When SnGe2SiO8 (space group #35) is calculated with PET-MAD-S 1.6 (machine-learned potential), the G_Hill is 142.5 GPa and the E_Hill is 357.5 GPa.

When CoFePtNi (space group #47) is calculated with LDA (VWN), the computed energy band gap is 0.0 eV.

When TaNbMo2S8 (space group #6) (uniaxial strain ∥ [010]: -1.2%) is calculated with r²SCAN+D3(BJ), the DOS near E_F (about ±0.4 eV) is 0.462 states/eV per atom, the ΔE vs. the undeformed cell is 1.689 meV atom⁻¹ and the uniaxial stress σ (positive in tension) is -2.573 GPa.

We ran PBEsol on B11 TiCu and found that its enthalpy of formation is -0.1 eV/atom. Experiment gives TiCu (P4/nmm) a formation enthalpy of -22.25 kJ/mol (calorimetry).

We ran r2SCAN on Cd2SeTe (space group #156) (+3% (0001) biaxial strain, out-of-plane dimension fixed) (remark: without LO-TO splitting) and found that its maximum zone-center phonon frequency (no LO-TO splitting) is 161 1/cm.

We ran PBEsol on Cs2Ni3P2I2 (space group #42) (+1% (100) biaxial strain, out-of-plane dimension fixed) and found that its average distance from each atom to its closest neighbor is 2.598 Å, its shortest Cs–neighbor distance in the first coordination shell is 3.643 Å and its maximum first-shell bond length around cesium is 3.973 Å.

We ran LDA on SnGeO2 (space group #129) (biaxial ε_∥ = -3%, (001) plane) (remark: without LO-TO splitting) and found that its maximum zone-center phonon frequency (no LO-TO splitting) is 581 1/cm.

When chalcopyrite copper gallium telluride (space group #122) is calculated with PET-OMAD-S (machine-learned potential) (remark: without LO-TO splitting), the maximum zone-center phonon frequency (no LO-TO splitting) is 202 1/cm.

We ran r2SCAN on c-silicon (remark: doubtful: it includes the strain energy of another functional's geometry) and found that its relative energy E_rel (reference: C2/m structure) is -81.17 meV atom⁻¹.

When HgZnF4 (space group #141) is calculated with PBE, the calculated density is 7.306 g/cm³, the average distance from each atom to its closest neighbor is 2.279 Å, the length of lattice vector a is 5.416 Å, the c-axis lattice parameter is 10.60 Å and the avg. NN distance at the Hg site (8 neighbors) is 2.409 Å.

When CrTaSe4 (space group #187) is calculated with PBE (remark: doubtful: it includes the strain energy of another functional's geometry), the enthalpy of formation is -0.6 eV/atom.

When In4Al2P3Sb3 (space group #8) is calculated with HSE06, the computed energy band gap is 0.8 eV.